First-principles data

WC gives GeSc2Se2Te2 (R-3m) an average DOS within approximately ±0.2 eV of the Fermi level of 0.861 states/eV per atom.
r²SCAN predicts that SrMoPO2 (P4/mmm) (at 4 GPa) has an a-axis length of 4.005 Å, a cell parameter along the c axis of 4.759 Å, a density ρ of 5.364 g/cm^3 and a mean NN distance of 2.244 Å.
vdW-DF3-opt1 gives K2TeCl4Br2 (I4/mmm, tetragonal) a mh* (harmonic average over directions) of 1.207 m_e.
SCAN gives CrVTiN3 (P3m1, trigonal) a net spin moment of 0.66 μB/atom.
DFT-LDA gives ReWNb2S8 (Pmm2, orthorhombic) (on the lattice of Nb2WReSe8) an average DOS within approximately ±0.4 eV of the Fermi level of 0.500 states/eV per atom and a largest local magnetic moment (spin contribution) of 0.000 μ_B.
MACE-MPA-0 (machine-learned potential) predicts that Ru5Ir (Cmmm, orthorhombic) (at 6 GPa) has a volume of 13.9 Å³ per atom.
HSE12 gives Zr2MgN (C2/m, monoclinic) an average DOS within approximately ±0.2 eV of the Fermi level of 0.373 states/eV per atom and an avg. Fermi velocity vF of 4.816 10⁵ m/s.
MS2 predicts that Pb3Ba (R-3m, rhombohedral) (+1.6% biaxial strain in the (0001) plane, other dimensions held) has a computed energy band gap of 0.00 eV. When unstrained Pb3Ba (R-3m) is measured, the band gap is 0 eV (a metal, no gap).
GLLB-SC predicts that CdNaI3 (R-3, rhombohedral) has a computed energy band gap of 4.01 eV.
rev-vdW-DF2 predicts that HfSTe (P2/m, monoclinic) has a heat of formation of -1.26 eV atom⁻¹.
TM gives Mg3N2 (P-3m1, trigonal) (+3% biaxial strain in the (11-20) plane, other dimensions held) a mh* (harmonic average over directions) of 0.343 m_e, a strain energy of 15.27 meV/atom and an avg. in-plane stress (+ = tension) of 6.881 GPa.
rVV10 predicts that C5H8F4N2O (C2/c, monoclinic) (+1.5% biaxial strain in the (001) plane, other dimensions held) (remark: doubtful) has an electron effective mass m* of 3.06 m_e.
HSE gives MgCdS2 (P3m1) (+1% biaxial strain in the (10-10) plane) an electron effective mass m* of 0.22 m_e.
GGA-PBEsol gives Al3Np (Pm-3m, cubic) (+3% uniaxial strain along [110]) (remark: not the ground state) a volume of 19.0 Å³ per atom.
GGA-PBEsol predicts that PbRhHfLi (F-43m, cubic) has a bulk modulus K of 130 GPa.
r²SCAN predicts that Zn2Co3Nb2 (R-3m, rhombohedral) (no spin) has a 589 nm reflectivity of 50.23 %, a refractive index at 589 nm of 3.891, a k (589 nm) of 2.712, a refractive index at 193 nm of 1.105 and a k (193 nm) of 2.524.